Calculated properties

| Crystal | Space group | System | Functional | Result | experimental value |
|---|---|---|---|---|---|
| monoclinic C5H4O3 | P21/c | at p = 4 GPa | HSE06+D3 | length of lattice vector a 4.846 angstrom; cell length b 5.528 angstrom; c-axis lattice parameter 14.85 angstrom; density ρ 1.877 g cm⁻³; mean nearest-neighbour (NN) spacing 1.138 angstrom; shortest bond length from C to its first coordination sphere 1.072 angstrom | C5H4O3 (P21/c): a = 5.108, b = 5.854, c = 16.014 Å (120 K, X-ray diffraction, on the paper's own axes) |
| trigonal Pb2SSe3Sn2 | P3m1 | at p = 4.5 GPa | r2SCAN | length of lattice vector a 4.923 angstrom; c-axis lattice parameter 11.84 angstrom; density ρ 6.154 g cm⁻³; mean nearest-neighbour (NN) spacing 2.842 angstrom; shortest bond length from Pb to its first coordination sphere 2.843 angstrom; distance from lead to the furthest atom in its first coordination sphere 3.037 angstrom | - |
| tetragonal CoRu3Ta4 | I4/mmm | - | r2SCAN | length of lattice vector a 4.333 angstrom; c-axis lattice parameter 13.22 angstrom; density ρ 14.54 g cm⁻³; mean nearest-neighbour (NN) spacing 2.712 angstrom | - |
| tetragonal Ag4F2Se | I4/mmm | - | r2SCAN | length of lattice vector a 4.968 angstrom; c-axis lattice parameter 11.76 angstrom; density ρ 6.278 g cm⁻³; mean nearest-neighbour (NN) spacing 2.234 angstrom; smallest separation between any silver atom and another atom 2.053 angstrom | - |